First-principles data

YInAlN3 (P3m1) by HSEsol → theoretical smallest direct gap 2.931 eV
ordered Sn0.25Ge0.25Si0.5O2 (Pm) by LDA → theoretical smallest direct gap 2.634 eV
FeCoPtNi (Pmmm) by PBEsol (remark: doubtful) → mean Fermi velocity 3.412 10⁵ m/s
chromium sulfide bromide (Pmmn), at 6 GPa by rev-vdW-DF2 (remark: without LO-TO splitting) → top optical phonon 379 cm-1; vs measured: CrSBr (orthorhombic layered, Pmmn) at ambient pressure: highest zone-centre phonon 367.5 cm⁻¹ (single crystal, Raman scattering)
PbCdSe2 (R-3m), at 1 GPa by r²SCAN → volume 25.7 Å³/atom
ordered Sn0.25Si0.75Se2 (Pmmm) by PBEsol → volume 22.6 Å³/atom
Ga3As2Sb (I-4m2) by PBE → lattice constant a 4.192 Å, lattice constant c 17.70 Å, density 5.132 g/cm³, mean distance to the nearest neighbour 2.545 Å
tungsten trioxide (P-421m) by PBEsol → energy relative to the P4/ncc structure -1.84 meV/atom
ordered In1.5Al0.5O3 (R3) by WC (remark: doubtful: it includes the strain energy of another functional's geometry) → energy of formation -1.97 eV/atom
SrSnZr2O6 (Pmm2) by PBE → theoretical smallest direct gap 3.184 eV
GaAlSe3 (R32) by LDA → lowest optical phonon at the zone centre (negative if imaginary) 72.21 cm⁻¹
SrHfSe6, sheet by PBEsol (remark: doubtful) → work function 5.59 eV
MgVPCl (P4/mmm), -1.5% biaxial strain in the (001) plane by PBE → strain normal to the (001) plane 0.387 %
TiMo2ReS8 (Imm2), -0.5% uniaxial strain along [100] by vdW-DF-C09 → volume 17.3 Å³/atom
hexagonal La2O3 (P-3m1) by PBE (remark: without LO-TO splitting) → top optical phonon 427 cm-1; vs measured: highest zone-centre phonon 408 cm⁻¹ (single crystal, Raman spectroscopy)
HgTe (P3221), +1% biaxial strain in the (0001) plane by r²SCAN → theoretical band gap 1.05 eV; vs measured: unstrained HgTe (zincblende, F-43m): band gap 0.0 eV (298 K, zero-gap, direct)